Task: estimate the HSE06+D3(BJ) result for tetragonal Zr₂SiAsTe₂ (space group P-4m2) ((001) biaxial strain, ε∥ = +2.25%, ε⊥ = 0).
Answer: calculated VBM–CBM gap 0.0 eV

In the lab, NbCr2 (Fd-3m) shows a volume of 14.13 Å³/atom (diffraction).
Task: estimate the PET-OMat-S (machine-learned potential) result for C15 NbCr2 (space group Fd-3m).
Answer: average volume per atom 14 Å³ per atom

Task: estimate the PET-OMat-S (machine-learned potential) result for tetragonal BaPtZn₂Sn (space group I4mm).
Answer: average volume per atom 24 Å³ per atom

Task: estimate the GGA-PBEsol result for orthorhombic Li₄Mg₂Cd₂BiSb₃ (space group Fmm2).
Answer: longitudinal acoustic velocity (polycrystalline average) 3.801 km s⁻¹, S-wave velocity of the polycrystalline material 2.207 km s⁻¹ and elastic Debye temperature θD 251.0 K

Task: estimate the N12 result for monoclinic SrGeNb₂O₈ (space group C2/m) (-3% isotropic strain within the (001) plane).
Answer: average volume per atom 14 Å³ per atom

Q: What does PET-OMat-S (machine-learned potential) give for tetragonal YInSc₂Te₂ (space group P4mm) (-0.8% isotropic strain within the (001) plane)?
A: The lowest Γ-point phonon frequency excluding acoustic modes (imaginary reported as negative) is 28.34 1/cm.

Task: estimate the r²SCAN result for tetragonal TaAsO₅ (space group P4/nmm).
Answer: enthalpy of formation -2.2 eV atom⁻¹

Q: What does HSE give for monoclinic InAl₃P₂Sb₂ (space group C2) (keeping the InGa₃P₂Sb₂ lattice)?
A: The calculated direct band gap is 1.864 eV.